Simulation summary

GGA-PBEsol predicts that the (100) surface of Cu3Al [Pmmn] (6.3 Å film) has a theoretical band gap of 0.00 eV.
HSE06@PBE gives GaAlN2 [P3m1] a theoretical band gap of 4.22 eV.
rSCAN gives a (100) film of NbAl3 (about 8 Å thick, with W for the outermost Al) a theoretical band gap of 0.00 eV.
Measurements on bulk NbN (δ, cubic, Fm-3m) find a band gap of 0 eV (a metal, no gap). LDA gives the (10-10) surface of delta′-NbN [P63/mmc] (10.1 Å film) a theoretical band gap of 0.00 eV.
PBE+D2 gives MgZnSe2 [R3m] a theoretical band gap of 1.68 eV.
PBEsol+U gives orthorhombic TiSiO4 [Cmmm] a theoretical band gap of 1.44 eV.
When GaAs (F-43m) is measured, the band gap is 1.42 eV (cubic, direct). GLLB-SC gives zinc-blende GaAs a theoretical band gap of 1.02 eV.
HSE06@PBE gives monoclinic ordered Cd0.5Zn0.5Cl2 [C2/m] a theoretical band gap of 4.95 eV.
Measurements on bulk TiGa3 (tetragonal, I4/mmm) find a band gap of 0 eV (a metal, no gap). GGA-PBE gives the (100) surface of D022-TiGa3 [I4/mmm] (5.7 Å film) a theoretical band gap of 0.00 eV.
HSE06@PBE gives a 2D sheet of monoclinic ordered Mg0.5Zn0.5Br2 [C2/m] (2 layers) a theoretical band gap of 4.67 eV.
LAK gives cubic silver lithium sulfide (AgLiS) [F-43m] a theoretical band gap of 1.34 eV.
BLYP predicts that orthorhombic Ag-Cu-Sn compound AgCu2Sn (001) [Cmcm] (4.4 Å film) has a theoretical band gap of 0.00 eV.
GGA-PBEsol predicts that HfGe2N4 [R3m] has a theoretical band gap of 1.09 eV.
Experiment gives bulk ZnSe0.5Te0.5 (alloy, F-43m) a band gap of 2.12 eV. HSE06 gives trigonal ordered ZnSe0.5Te0.5 (11-20) [P3m1] (6.2 Å film) a theoretical band gap of 3.01 eV.
HSE06@PBE predicts that a 2D sheet of monoclinic ordered WSe0.5Te1.5 [C2/m] (2 layers) has a theoretical band gap of 1.44 eV.
When PtSe2 (P-3m1) is measured, the band gap is 0.2 eV (film, 4 layers, 77 K, scanning tunnelling spectroscopy). GGA-PBEsol gives a 2D sheet of 1T-PtSe2 [P-3m1] (4 layers) a theoretical band gap of 0.00 eV.
When WS2 (2H monolayer, P63/mmc) is measured, the optical gap is 2.02 eV (monolayer, film, 80 K, photoluminescence). HSE06@PBE predicts that a 2D sheet of 2H-WS2 (3 layers) has a theoretical band gap of 1.74 eV.
HSEsol predicts that rhombohedral WTeO6 [R-3] has a theoretical band gap of 3.21 eV.
GGA-PBE predicts that trigonal rubidium lithium hydride (RbLi2H3) [P-3m1] (remark: doubtful: the cells may differ in a second way, such as a distortion that only some of them made, so their differences needn't come from the stated change) has a theoretical band gap of 2.43 eV.
GGA-PBEsol predicts that rhombohedral TiSn3S4Te4 [R3m] has a theoretical band gap of 0.00 eV.
SCAN predicts that monoclinic lithium indium vanadium oxide (Li4InVO6) [Cm] has a theoretical band gap of 2.83 eV.
Experimentally, bulk SnSe2 (P-3m1) has a band gap of 1.2 eV (300 K, optical absorption). HSE06 gives a 2D sheet of CdI2-type SnSe2 (3 layers) a theoretical band gap of 1.26 eV.
GGA-PBEsol predicts that a 2D sheet of ordered Ta0.5Nb0.5S2 has a theoretical band gap of 0.00 eV.
As measured, bulk PtAl (P213) has a band gap of 0 eV (a metal, no gap). GGA-PBEsol predicts that tetragonal Pt-Al compound PtAl (101) [P4/mmm] (12.8 Å film) has a theoretical band gap of 0.00 eV.
As measured, Sb2Se3 (Pnma) has a band gap of 1.15 eV. HSE06@PBE predicts that orthorhombic Sb2Se3 [Pnma] has a theoretical band gap of 1.27 eV.
PBE+D3(BJ) gives the (11-20) surface of Li4Ag2PbBi [R3m] (11.8 Å film) a theoretical band gap of 0.00 eV.
r²SCAN gives a (11-20)-oriented surface of hexagonal titanium sulfide (TiS) [P-6m2] (8.1 Å film) a theoretical band gap of 0.00 eV.
LDA predicts that tetragonal ordered AlP0.4As0.6 (100) [I-4m2] (4.0 Å film) has a theoretical band gap of 2.07 eV.
Experiment gives bulk Ti (P63/mmc) a band gap of 0 eV (a metal, no gap). GGA-PBE gives omega-phase Ti (10-10) (16.7 Å film) a theoretical band gap of 0.00 eV.
HSE06 gives a 2D sheet of niobium molybdenum oxide (NbMoO4) a theoretical band gap of 0.00 eV.
Experiment gives bulk MgTe (β, wurtzite, P63mc) a band gap of 3.49 eV (direct). GGA-PBEsol predicts that the (11-20) surface of wurtzite MgTe [P63mc] (11.4 Å film) has a theoretical band gap of 2.62 eV.
When bulk RuGe (B20 cubic, P213) is measured, the band gap is 0.15 eV (ceramic, electrical resistivity). HSE06 predicts that the (110) surface of RuGe [Pm-3m] (8.6 Å film) has a theoretical band gap of 0.00 eV.